DFT results

YRh2 [Fd-3m], -0.75% biaxial strain in the (001) plane
functional: rev-vdW-DF2
computed Eg: 0.0 eV

GeO₆Pb₂Zr [Pmm2]
functional: PBE0
computed Eg: 4.1 eV

B2 AuMn
functional: RPBE
computed Eg: 0.0 eV
observed: AuMn (phase not stated): band gap 0 eV (metallic, no gap)

AsGaInP [R3m], under biaxial strain of -1.5% in the (0001) plane
functional: PBE0@PBE
computed Eg: 1.6 eV

GeSSe₃Sn [P3m1]
functional: PBEsol
remark: doubtful: the gap is so narrow that the bands may be crossed or inverted
computed Eg: 0.1 eV

NaCl-type INa, -4.5% [111] uniaxial strain, lateral dimensions fixed
functional: HSEsol
computed Eg: 4.6 eV
observed: unstrained INa (Fm-3m): band gap 5.9 eV (300 K, Tl-activated scintillator)

O₃Sc₂ [R3m], uniaxial strain ε = -0.5% along [11̄00]
functional: GLLB-SC
computed Eg: 5.9 eV
observed: unstrained O3Sc2 (Ia-3): band gap 6.3 eV

ReO3-type O₃W
functional: r2SCAN
computed Eg: 0.9 eV
observed: O3W (γ, monoclinic I): band gap 2.6 eV (298 K)

CdCl2-type Cl₂Mn
functional: HSE06
remark: not the ground state
computed Eg: 4.6 eV

Ba3CaTa2O9 [P-3m1]
functional: r2SCAN
computed Eg: 3.8 eV

Cl₃K₂Na [I4/mmm], under biaxial strain of -2% in the (001) plane
functional: HSE06@PBE
computed Eg: 6.2 eV

Sn5SiGe6 [P31m]
functional: HSEsol
computed Eg: 0.0 eV